Simulation summary

crystal; space group; system; theory; remark; result; measured
monoclinic Sn2Cu3Ag3; Pm, monoclinic; -; PET-OMAD-S (machine-learned potential); -; bulk modulus 103 GPa; -
Ga4Te3S; P3m1; -; PBE+D3; -; "elastic constant C13 10.61 GPa; elastic constant C33 32.25 GPa; elastic constant C44 8.04 GPa; Poisson's ratio (Hill average) 0.259"; -
cinnabar-phase CdTe; -; -; r2SCAN+D3(BJ); -; energy relative to the wurtzite structure 77.65 meV/atom; -
cubic ZrBr2; Fm-3m, cubic; -; PBEsol; -; "density 5.809 g/cm³; mean distance to the nearest neighbour 2.856 Å; lattice constant a 6.597 Å; mean distance from the Br site to its 6 nearest neighbours 3.004 Å"; ZrBr2 (phase not stated): density = 5 g/cm³
tetragonal MnBaSb2; I4/mmm, tetragonal; at 8 GPa; r²SCAN; -; volume 26.7 Å³ per atom; MnBaSb2 (I4/mmm) at ambient pressure: volume = 31.22 Å³/atom (diffraction)
tetragonal Ni2PdCoFe4; P4/mmm, tetragonal; -; MACE-MPA-0 (machine-learned potential); "doubtful: it relaxed to a cell whose proportions differ from the given one's by over 8%; without LO-TO splitting"; highest zone-center phonon 254 cm⁻¹; -
InGaSe2; R3m; -; r2SCAN+D3(BJ)-ATM; without LO-TO splitting; highest zone-center phonon 269 cm⁻¹; -
monoclinic Mg4IBr7; Cm, monoclinic; -; PBEsol; -; hole mass (harmonic mean over directions) 1.024 m_e; -
In6P3As2Sb; P-4m2; at 4 GPa; PBEsol; -; computed band gap 0.15 eV; -
hexagonal Fe3Hf2Ge; P6_3/mmc, hexagonal; -; PBE; -; magnetic moment 0.67 μB per atom; -
rhombohedral Si5Ge2Sn3; R3m, rhombohedral; at 1.5 GPa; r²SCAN; -; computed band gap 0.00 eV; -
cristobalite-like BPO4; -; +2.25% biaxial strain in the (001) plane; PBEsol; -; computed band gap 7.24 eV; -
trigonal SiGe; P3m1, trigonal; +1.6% biaxial strain in the (0001) plane; GFN1-xTB (tight binding); -; computed band gap 0.27 eV; Si0.5Ge0.5 (alloy, amorphous): optical gap = 1.43 eV (film, hydrogenated a-Si,Ge:H, about 50 at.% Ge, magnetron sputtered, Tauc plot)
orthorhombic SiGe7; Amm2, orthorhombic; -; GFN1-xTB (tight binding); doubtful: the gap is so narrow that the bands may be crossed or inverted; computed smallest direct gap 0.074 eV; -
V3WC4; Pm-3m; -; PBEsol; -; volume 9.2 Å³ per atom; -
orthorhombic NiLaBaO4; Cmcm, orthorhombic; -; PBE+U; -; magnetic moment 0.14 μB per atom; -
LuCrO3; Pnma; -; PBE+U; -; largest spin moment on one atom 2.870 μB; ordered moment = 2.51 μB (for Cr, 4.2 K)
Cu4Cl3Br; P3m1; -; PET-MAD-S 1.6 (machine-learned potential); without LO-TO splitting; highest zone-center phonon 261 cm⁻¹; -
trigonal TaSiC2; P3m1, trigonal; -; MACE-MPA-0 (machine-learned potential); -; "elastic constant C44 18.67 GPa; Poisson's ratio (Hill average) 0.411; longitudinal speed of sound in a polycrystal 5.357 km/s; transverse speed of sound in a polycrystal 2.077 km/s; elastic Debye temperature 303.0 K"; -
orthorhombic GeS; -; -; rev-vdW-DF2; -; computed smallest direct gap 1.173 eV; smallest direct gap = 1.6 eV (single crystal, room-temperature absorption)
rutile-type MgF2; -; +2% biaxial strain in the (001) plane, other dimensions held; PBEsol; -; computed band gap 6.51 eV; unstrained MgF2 (P42/mnm): band gap = 12.0 eV
rhombohedral LaSr; R-3m, rhombohedral; -; PBEsol; -; computed band gap 0.00 eV; -
monoclinic Hf2SnSiO8; Pm, monoclinic; -; r²SCAN; -; computed smallest direct gap 3.517 eV; -
orthorhombic AlSc4N5; Immm, orthorhombic; +3% biaxial strain in the (001) plane; MACE-MPA-0 (machine-learned potential); -; volume 11.5 Å³ per atom; -